Crystal & Space group & Case & Functional & Remark & Result & measured \\
\hline
BaIrGa & P4/nmm & (001) face & r2SCAN+rVV10 & - & valence band maximum below the vacuum level 2.22 eV & - \\
solid solution of 47 mol% GaAs in InAs, Zn-doped at a level of 10^19.3 cm⁻³, grown under hydrogen (10^−1 bar, 850 °C, anion share 0.2) and thermally annealed at 400 °C & - & - & VASP (PBEsol) & - & base-10 logarithm of the hole concentration per cm³ 19.30; thermal ionisation energy of the acceptor 0.0181 eV; thermodynamic supersaturation -0.550 eV & - \\
LaLuCu$_{4}$ & P6/mmm & - & r2SCAN & - & magnetic moment per atom 0.00 μB/atom & - \\
HgAs$_{2}$O$_{6}$ & P$\bar{3}$1m & - & HSE06 & - & calculated bandgap energy 2.64 eV & - \\
Ca5Au3 & I4/mcm & (001) surface & PBE & - & E$_{surf}$ 0.52 J/m2 & - \\
NaBi$_{3}$O$_{4}$Br$_{2}$ & Amm2 & - & r2SCAN & - & average volume per atom 19.7 Å³/atom & - \\
Ni$_{2}$RhCu$_{3}$Be$_{4}$ & P4/mmm & - & r2SCAN & - & average volume per atom 9.8 Å³/atom & - \\
WC-type RuB & - & - & r2SCAN & - & ΔE$_{f}$ -0.36 eV/atom & - \\
Sc$_{2}$PI$_{2}$ & R$\bar{3}$m & - & vdW-DF3-opt2 & - & average volume per atom 26.1 Å³/atom & - \\
LaNiF$_{7}$ & P2$_{1}$ & - & r2SCAN+U & - & average volume per atom 14.1 Å³/atom & - \\
+0.6%-strained GaP with zinc doping of 1×10¹³ cm⁻³ & - & - & VASP (r2SCAN) & - & impurity ionization energy 52.6 meV; √⟨r²⟩ 2.16 nm; carrier freeze-out point 58.6 K & - \\
atom of thallium dislodged from its site in a GaAs lattice held at −0.5% strain & - & - & PBEsol Born-Oppenheimer dynamics & - & atomic displacement threshold energy (E$_{d}$) 8.22 eV & - \\
CLYC (Cs$_{2}$LiYCl$_{6}$) & - & start: r²SCAN & G₀W₀@r2SCAN & - & G0W0-corrected r2SCAN minimum direct band gap 8.16 eV; E$_{g}$,dir − E$_{g}$ (G0W0 on r2SCAN) 0.00 eV & band gap 7.5 eV (estimate from optical spectroscopy) \\
La$_{3}$InB & Pm$\bar{3}$m & (100) face & r2SCAN+rVV10 & - & E$_{surf}$ 0.86 J/m2 & - \\
+0.3% strained GaAs with Si doping of 5 × 10¹⁶ cm⁻³ & - & - & VASP (PBEsol) & - & impurity ionization energy 22.6 meV; √⟨r²⟩ 4.32 nm; carrier freeze-out point 103 K & - \\
crystal of ZnTe grown at anion share 0.5 and a temperature of 950 °C, with arsenic doping of 10^17.4 per cm³ & - & - & our DFT code (r2SCAN) & an upper limit & log₁₀ of the charge carried by compensating defects in e per cm³ 12 & - \\
YBiO$_{4}$ & P2/c & - & HSE06 & - & calculated bandgap energy 2.20 eV & - \\
Cr(III) impurity center in a K$_{2}$NaGaF$_{6}$ host & - & - & our DFT code and PySCF (periodic CASCI) & - & ²E level 1.959 eV; Stokes shift of the quartet T$_{2}$ excited state 0.386 eV; emission photon energy 1.467 eV & - \\
Ag electrode on GaAs(110) with a spacer of ZnS 3 planes thick & - & - & PBEsol & - & base-10 logarithm of the density of mid-gap states 13.35 per eV and cm²; work of separation per unit area 1.27 J/m2 & - \\
MgZn2-type ScTc$_{2}$ & - & (0001) face & PBE & - & vacuum work function 3.00 eV & - \\
Cs$_{2}$PdBr$_{4}$ & I4/mmm & (100) face & r2SCAN+rVV10 & - & E$_{surf}$ 0.20 J/m2 & - \\
Pt2Mo-type MoNi$_{2}$ & - & (011) face, nonmagnetic calculation & r2SCAN & - & vacuum work function 5.06 eV & - \\
InSe: monolayer InSe with 1 F and 2 O added, structure 8cd22e & - & - & r2SCAN & - & E − E$_{initial}$ -0.37 eV & - \\
Ir$_{4}$Cd$_{2}$B$_{3}$ & Imm2 & - & r2SCAN+rVV10 & - & ΔE$_{f}$ -0.22 eV/atom & - \\